Computed values

When CaAg2SiSe4 [I222, #23] is calculated with BLYP, the hole mass (harmonic mean over directions) is 0.340 m_e.
We ran r²SCAN+D3(BJ) on a sheet of WMoS2Se2 [C2/m, #12] (number of layers: 2) and found that its electron affinity is 4.44 eV.
When a neutral interstitial hydrogen atom in Cd4Hg2Se5Te [P3m1, #156] (48-atom supercell, elemental reference states) is calculated with HSE06 (remark: doubtful: it includes the strain energy of another functional's geometry), the formation energy is 1.54 eV.
When a germanium dopant on an indium site (site 1 of 4) in In4Al3P6As [R3m, #160] (1 of 12 replaced) is calculated with LDA, the computed widest gap near the Fermi level is 0.588 eV and the computed gap between filled and empty levels is 0.000 eV.
We ran AM05 on IrAsSe [P213] and found that its onset of strong absorption (10 per μm) is 2.002 eV, its reflectance at 589 nm is 49.49 %, its refractive index at 589 nm is 5.660, its extinction coefficient at 589 nm is 0.683, its refractive index at 193 nm is 1.891 and its extinction coefficient at 193 nm is 2.408.
We ran PET-OMat-S (machine-learned potential) on a neutral iron monovacancy in Fe4Pt5Ni4 [P-1, #2] (26-atom supercell, elemental reference states) and found that its formation energy is 1.41 eV.
We ran WC on Ga4NPAs2 [P-4m2, #115] and found that its computed gap between filled and empty levels is 0.000 eV.
When Sr5Ta3SbO15 [P3m1] is calculated with PBEsol (remark: doubtful: the cell and its end members may not have kept one structure), the energy of mixing from Sr5Ta4O15 and Sr5Sb4O15 in the P-3m1 structure is -2.697 meV/atom.
We ran HSE06 on a (100) film of Ba3AuAg3 (thickness: approx. 11 Å, indexing: ordered cell, substitution: Cu for outermost Ag) and found that its computed band gap is 0.00 eV.
When a potassium dopant on a strontium site (16-fold site) in Sr3Ag11 [C2/m, #12] (1 of 6 replaced) is calculated with HSE06 (remark: doubtful), the substitution energy is 1.37 eV.
When K7TaAs4 [Pmn2_1, #31] is calculated with PBEsol, the computed widest gap near the Fermi level is 1.159 eV and the computed gap between filled and empty levels is 1.159 eV. As measured, it has a band gap of 1.8 eV.
We ran HSE06 on BaMg2FeH8 [P-3m1, #164] and found that its lattice constant a is 4.526 Å and its lattice constant c is 6.878 Å.
We ran HSE06 on V8O [P4_2/mnm, #136] and found that its formation energy is -0.56 eV per atom.
We ran LDA on a sheet of Mo3S3SeTe2 [Cm, #8] (number of layers: 1) (remark: doubtful: it includes the strain energy of another functional's geometry) and found that its formation energy is -0.70 eV per atom.
We ran HSE06 on YWN3 [Pmc21] and found that its lattice constant a is 3.573 Å, its lattice constant b is 5.930 Å, its lattice constant c is 6.052 Å, its density is 8.152 g/cm³, its mean distance to the nearest neighbour is 1.936 Å and its shortest distance between two atoms is 1.797 Å.
When the Ru3Co2Ni2 (10-11) surface [R-3m, #166] (t_film = 8.9 Å) is calculated with r2SCAN, the work function is 4.65 eV.
We ran r²SCAN+rVV10 on a gold dopant on a copper site (site 1 of 2) in PdNi4Cu3 [P2/c, #13] (1 of 12 replaced) and found that its density of states within about 0.4 eV of the Fermi level is 0.849 states/eV per atom, its spin polarisation near the Fermi level is -62.19 %, its net spin moment of the cell is 11.43 μB and its largest spin moment on one atom is 0.776 μB.
When a neutral Ba interstitial in Ba4SbS2 [P21/m] (28-atom cell) is calculated with r2SCAN, the density of states within about 0.4 eV of the Fermi level is 0.519 states/eV per atom.
We ran HSE06 on a bromine dopant on a sulfur site in Sc3CrS6 [R-3, #148] (4.17% Br substitution) and found that its computed gap between filled and empty levels is 0.927 eV, its net spin moment of the cell is 13 μB and its largest spin moment on one atom is 3.523 μB.
When the LaCoBN (1 0 0) surface [P4/nmm, #129] (t_film = 5.5 Å) is calculated with r2SCAN, the mean distance to the nearest neighbour is 1.856 Å, the distance between the film's outermost nuclei is 3.685 Å and the shortest distance between two atoms is 1.385 Å.
We ran PBEsol+DMFT on Mn3B4 [Immm, #71] and found that its largest lasting moment of a d shell in the paramagnet is 1.194 μB, its largest instantaneous moment of a d shell is 2.181 μB and its mass enhancement of the quasiparticles is 3.006.
We ran PBEsol on MgHfPt14 [P4/mmm, #123] and found that its density of states within about 0.4 eV of the Fermi level is 1.077 states/eV per atom.
When CsRbPtBi2 [Cmcm] is calculated with HSE06, the mean distance from Rb to its 2 nearest neighbours is 3.330 Å.
We ran HSE06 on the Ag2PdO2 (0 1 0) surface [Immm, #71] (t_film = 4.5 Å) and found that its computed band gap is 0.43 eV.